* VNbTa [Imma], -0.75% biaxial strain in the (001) plane: PET-OMat-S (machine-learned potential) V/N 17.0 Å^3/atom
* IrSrPb₂O₆ [Fm-3m]: DFT-PBEsol V/N 15.0 Å^3/atom
* tetragonal copper tetraiodomercurate, -1.2% uniaxial strain along [110]: PET-MAD-S 1.6+D3(BJ) (machine-learned potential) V/N 31.8 Å^3/atom; vs experiment: unstrained Cu2HgI4 (I-42m): volume 32.45 Å³/atom (diffraction)
* ordered W₀.₇₅Mo₀.₂₅Se₂ [P-6m2], +0.75% uniaxial strain along [1-100]: GFN1-xTB (tight binding) V/N 19.1 Å^3/atom
* α-quartz GeO2 [P3221]: revPBE V/N 14.9 Å^3/atom; vs experiment: volume 13.53 Å³/atom (diffraction)
* ordered Sb₂Se₁.₅Te₁.₅ [C2/m]: DFT (LDA) V/N 29.0 Å^3/atom
* 2H-Si₀.₅Ge₀.₅: DFT-r2SCAN V/N 21.3 Å^3/atom
* calcite-type InBO3 [R-3c]: DFT-PBEsol V/N 10.5 Å^3/atom; vs experiment: volume 10.36 Å³/atom (296 K, diffraction)
* MoTiSi₄ [F222], -2% uniaxial strain along [100]: DFT-PBEsol V/N 13.3 Å^3/atom
* Al₂CuIr [P4/mmm], at 2 GPa: PET-MAD-S 1.6 (machine-learned potential) V/N 13.1 Å^3/atom
* Al₃NP₂ [P3m1]: DFT-PBE V/N 17.2 Å^3/atom
* ordered NiSn₀.₂₅Si₀.₇₅ [R3]: DFT-PBE V/N 13.0 Å^3/atom
* Ga₂InP₂As [P3m1], at 4 GPa: rev-vdW-DF2 V/N 22.3 Å^3/atom
* WMoC2 [Pmm2], -1.6% uniaxial strain along [010]: DFT-r2SCAN V/N 10.3 Å^3/atom
* Bi₃Ba₄KO [I4/mcm]: SevenNet-0 (machine-learned potential) V/N 39.9 Å^3/atom; vs experiment: volume 37.22 Å³/atom (293 K, diffraction)
* orthorhombic magnesium germanium nitride [Pna2₁]: DFT (LDA) V/N 11.5 Å^3/atom